formula	space group	system	theory	remark	cell volume per atom [Å3/atom]	measured
rhombohedral Y₂SSe₂	R3m	-	LDA	-	26	-
trigonal ScGaAl₂O₆	P3̄m1	-	PET-OMat-S (machine-learned potential)	-	10	-
monoclinic Ca₃MgGe₆	Pm	-	r2SCAN+SOC	-	27	-
trigonal HfMn₃Zn₈	P3m1	-	r2SCAN	-	15	-
tetragonal ScNb₄Fe₅	P4/mmm	-	PBEsol	-	14	-
cubic Rb₂NaZnF₆	Fm3̄m	-	PBEsol	-	15	-
monoclinic HfZrTi₂S₄Se₄	C2/m	-	HSE06+D3(BJ)	-	21	-
tetragonal BaCdAsF	P4/nmm	+1.5% [001] uniaxial strain	LDA	-	22	-
TiSnPt2S8	C2/m	-0.8% uniaxial strain along [001]	PBEsol	-	20	-
tetragonal MnCuCo₄Sn₂	P4/mmm	ε_biax = +1.5% in the (001) plane	PET-OMat-S (machine-learned potential)	-	13	-
tetragonal Fr₂NiH₄	I4/mmm	-	M06-SX	-	24	-
Zr2Co6B	Fm-3m	-	PBEsol	-	12	-
monoclinic Ga₂ClBr₅	Pm	-	rev-vdW-DF2	-	32	-
monoclinic Ga₃BN₃P	Cm	at 3 GPa	PET-OMat-S (machine-learned potential)	-	12	-
monoclinic Pb₂ZnHgTe₄	P2/m	at 4.5 GPa	r2SCAN	-	28	-
zincblende indium monoantimonide	F4̄3m	ε_biax = +0.8% in the (110) plane	TPSS	-	36	unstrained InSb (F-43m): volume = 33.98 Å³/atom (diffraction)
orthorhombic CoCd₂	Fddd	-	MACE-MPA-0 (machine-learned potential)	-	18	-
tetragonal ZrMn₂P₂	I4/mmm	-	r2SCAN	-	13	-
trigonal Ti₃MoIr₂	P3̄m1	-	PBEsol	-	15	-
C38H40Cl6N6O2S2	P-1	at 2 GPa	PET-OMAD-S+D3(BJ) (machine-learned potential)	-	9	C38H40Cl6N6O2S2 (P-1) at ambient pressure: volume = 11.05 Å³/atom (173 K, diffraction)
monoclinic Ge₅Se₅S	Cm	-	PBEsol	-	22	-
Sr2Nb3O8	C2/m	-	r2SCAN	-	14	-
monoclinic Pb₃HgSSe₃	Pm	-	PBEsol	-	32	-
tetragonal Pb₂Cd₃SeTe₄	I4mm	at 6 GPa	PBEsol	-	26	-
rhombohedral Ti₃VCrN₅	R3m	ε_biax = -1% in the (0001) plane	PET-OMat-S (machine-learned potential)	-	9	-
rhombohedral AgIn₂F₇	R3̄m	-	vdW-DF-cx	-	14	-
cubic Fe₈Co₄PbGe₃	P4̄3m	-	r2SCAN	-	12	-
cubic VMnFeAl	F4̄3m	-	r2SCAN	doubtful	13	-
orthorhombic Mg₂CdZnO₄	Cmmm	-	LDA	-	10	-
monoclinic WSe₃O₁₂	C2	+1% [001] uniaxial strain	PET-MAD-S 1.6 (machine-learned potential)	-	10	-
tetragonal SrZrSb	I4/mmm	ε_biax = +2.4% in the (001) plane	LDA	-	28	-
cubic Sr₂AgBi	Fm3̄m	-	PBEsol	-	31	-